Calculated properties

Crystal  Symmetry  Case  experiment  Theory  Remark  Result
hexagonal TiNb<sub>2</sub>MoN<sub>4</sub>(11-20)  No. 187  thickness t = 7.3 Å  -  DFT-PBEsol  -  near-Fermi-level density of states (DOS, window half-width ≈ 0.2 eV) 0.675 states/eV per atom
hexagonal BaSi<sub>2</sub>  No. 191  -  -  PBE+D3  -  near-Fermi-level density of states (DOS, window half-width ≈ 0.2 eV) 0.521 states/eV per atom
monoclinic MnSe  No. 12  I substitutional on Se (ISe), +2% biaxial strain in the (11-20) plane, 1/18 doping  -  DFT-r2SCAN  doubtful  total spin moment m<sub>s</sub> of the cell 0.000 μ_B; maximum spin magnetic moment on a single atom 4.300 μ_B
monoclinic Hf<sub>2</sub>Zr<sub>3</sub>AlN<sub>6</sub>  No. 5  -  -  DFT-PBEsol  -  a 5.478 angstrom; lattice constant b 9.503 angstrom; c 5.465 angstrom; mass density 9.185 g/cm³; average nearest-neighbor distance 2.153 angstrom; Al–neighbour distance averaged over the 6 closest atoms 2.105 angstrom
tetragonal SnSi<sub>2</sub>Ge<sub>3</sub>  No. 119  neutral vacancy on the Ge sublattice (VGe) (next to 4 Si), 54-atom cell, chemical potentials of the pure elements  -  AM05  doubtful: it includes the strain energy of another functional's geometry  E<sub>f</sub> 2.57 eV
monoclinic ordered Mg<sub>0.25</sub>Cd<sub>0.25</sub>Zn<sub>0.5</sub>O  No. 6  neutral H in an interstitial position (H<sub>i</sub>), 32 atoms per supercell  -  DFT-PBEsol  -  maximum change in position of a host atom 1.059 angstrom
tetragonal ordered Ta<sub>0.5</sub>Nb<sub>0.5</sub>C(110)  No. 123  thickness t = 8.9 Å  -  rev-vdW-DF2  doubtful: it includes the strain energy of another functional's geometry  surface energy γ 1.92 J m-2
Ti3Be  Immm  -  -  DFT-PBE  -  mass density 4.195 g/cm³; average nearest-neighbor distance 2.535 angstrom; a 2.977 angstrom; lattice constant b 4.413 angstrom; c 9.196 angstrom; Be–neighbour distance averaged over the 12 closest atoms 2.783 angstrom
rhombohedral InGaZnO<sub>4</sub>  No. 160  -  InGaZnO4 (R-3m): band gap = 3.5 eV (single crystal)  PBE+D4  -  calculated largest gap near E<sub>F</sub> 1.082 eV; calculated gap between the highest occupied and lowest unoccupied levels 1.082 eV
trigonal MoSi<sub>4</sub>C<sub>5</sub>  No. 156  -  -  DFT-r2SCAN  doubtful: the average over energy may be far from the value at the Fermi level itself, and can even change the other way  near-Fermi-level density of states (DOS, window half-width ≈ 0.4 eV) 0.198 states/eV per atom
InGaS2  Pmn21  neutral S vacancy (next to 1 Ga and 2 In), 32-atom cell, from the pure elements  -  DFT (LDA)  doubtful: it includes the strain energy of another functional's geometry  E<sub>f</sub> 2.57 eV
ThCr2Si2-type BaPd<sub>2</sub>As<sub>2</sub>(100)  No. 139  thickness t = 6.8 Å  -  DFT-PBE  doubtful  near-Fermi-level density of states (DOS, window half-width ≈ 0.2 eV) 0.581 states/eV per atom
Zr<sub>2</sub>CAl MAX phase(10-10)  -  thickness t = 14.2 Å  -  DFT-PBE  -  near-Fermi-level density of states (DOS, window half-width ≈ 0.2 eV) 0.523 states/eV per atom
NiSi  Pmmn  -  NiSi (Pnma): formation enthalpy = -86.3 kJ/mol  DFT-PBE  doubtful: it includes the strain energy of another functional's geometry  heat of formation -0.44 eV atom⁻¹
ThOS  P4/nmm  (100) surface, 3.9 Å film  -  TPSS  -  electron affinity χ 3.09 eV
monoclinic ordered W<sub>0.5</sub>Mo<sub>0.5</sub>S<sub>0.5</sub>Se<sub>1.5</sub>  No. 8  atomically thin sheet, N = 2 layers  -  DFT (LDA)  -  orientationally averaged effective hole mass (harmonic average) 1.239 mₑ